At the DFT-r2SCAN level, cesium hexafluorogermanate (Cs2GeF6) in Fm-3m, cubic shows a volume of 20.1 Å^3/atom. As measured, Cs2GeF6 (Fm-3m) has a volume of 20.18 Å³/atom (diffraction).
According to r2SCAN+D3(BJ), AuGaSeTe in R3m has a near-Fermi-level density of states (DOS, window half-width ≈ 0.2 eV) of 0.612 states/eV per atom and a ⟨vF⟩ of 4.760 10⁵ m/s.
At the DFT-HSE06 level, Ag2CuClBr2 in P3m1, trigonal shows a theoretical electronic band gap of 1.70 eV.
At the HSE06@PBE level, InGaN2 in Cm (-1.5% uniaxial strain along [001]) shows a theoretical electronic band gap of 1.54 eV. In the lab, In0.5Ga0.5N (alloy, wurtzite, P63mc) shows a band gap of 1.75 eV (film, 295 K, optical absorption).
According to PBE+U+D3, AuCu3OS in R3m, rhombohedral (remark: doubtful: it relaxed to a cell whose proportions differ from the given one's by over 8%) has an electron effective mass m* of 0.58 m₀.
According to MACE-MPA-0 (machine-learned potential), ScGa5Al2O12 in R3 has a lowest Γ-point phonon frequency excluding acoustic modes (imaginary reported as negative) of 127.0 cm^-1.
According to rev-vdW-DF2, tungsten zirconium tin selenide (WZr2SnSe8) in Pm, monoclinic (at a pressure of 4 GPa) has a theoretical electronic band gap of 0.00 eV.
According to DFT-PBE, rhombohedral Sb in R-3m (+1% uniaxial strain along [11-20]) has a volume of 31.9 Å^3/atom. As measured, unstrained Sb (R-3m) has a volume of 30.14 Å³/atom (diffraction).
At the DFT-PBEsol level, RbB3C5 in Amm2, orthorhombic (lattice fixed to that of CsB3C5) shows an average distance from each atom to its closest neighbor of 1.660 Å and an average nearest-neighbor distance at the 12-coordinate Rb site of 3.389 Å.
At the DFT-r2SCAN level, tantalum vanadium oxide (Ta3VO10) in Amm2, orthorhombic ((001) plane strained biaxially by +1.6%) shows a volume of 16.6 Å^3/atom.
According to MACE-MPA-0 (machine-learned potential), iron iridium nickel boride (Fe3IrNi2B6) in Amm2, orthorhombic has a lowest Γ-point phonon frequency excluding acoustic modes (imaginary reported as negative) of 85.63 cm^-1.
According to DFT-PBEsol, ordered Mg0.5Cd0.5Se in I-42d, tetragonal has a ρ_calc of 4.506 g/cc, an average distance from each atom to its closest neighbor of 2.585 Å, a unit-cell edge length a of 6.001 Å, a c lattice constant of 12.06 Å and an average nearest-neighbor distance at the 4-coordinate Se site of 2.603 Å.